Calculations on MgGaAlO4 (Imma, No. 74) with r2SCAN yield an atomic volume of 9.6 Å3/atom.
Calculations on Ti2Pt15Sn3 (R-3m, No. 166) with r2SCAN yield an atomic volume of 15.8 Å3/atom.
Calculations on TeO2 (P-3m1, No. 164) with r2SCAN yield an atomic volume of 15.6 Å3/atom. Measurements on TeO2 (P41212) find a volume of 14.70 Å³/atom (diffraction).
Calculations on LiRhBi (P63/mmc) with r2SCAN yield an atomic volume of 18.1 Å3/atom.
With r2SCAN, we obtain for NaSr2Y2AsS4 (C2/m) an atomic volume of 25.1 Å3/atom.
Calculations on PdAl3O6H2 (P-3m1, No. 164) with r2SCAN yield an atomic volume of 8.5 Å3/atom.
With r2SCAN+rVV10, we obtain for ZnGe2Se (R3m, No. 160) an atomic volume of 22.7 Å3/atom.
With r2SCAN+rVV10, we obtain for K2ZnMo2O8 (P-4) an atomic volume of 17.6 Å3/atom.
Calculations on GaGeTe (R-3m, No. 166) with r2SCAN+rVV10 yield an atomic volume of 27.7 Å3/atom.
With r2SCAN, we obtain for BaCuOSe (P4/nmm, No. 129) (NSP calculation) an atomic volume of 21.9 Å3/atom.
Calculations on MnSi2CN2 (P6_3mc, No. 186) with r2SCAN yield an atomic volume of 10.6 Å3/atom.
With HSE06, we obtain for CuGaSi2As4 (I-42m) an atomic volume of 21.1 Å3/atom.
With r2SCAN+U, we obtain for Zn3MoO4 (P4_2/mmc, No. 131) an atomic volume of 12.4 Å3/atom.
With r2SCAN+rVV10, we obtain for GaGeAsSe (R3m, No. 160) an atomic volume of 24.5 Å3/atom.
Calculations on NaSiP3 (P-42_1m, No. 113) with HSE06 yield an atomic volume of 20.9 Å3/atom.
With r2SCAN+rVV10, we obtain for Sc3Zr2N5 (I4/mmm, No. 139) an atomic volume of 11.6 Å3/atom.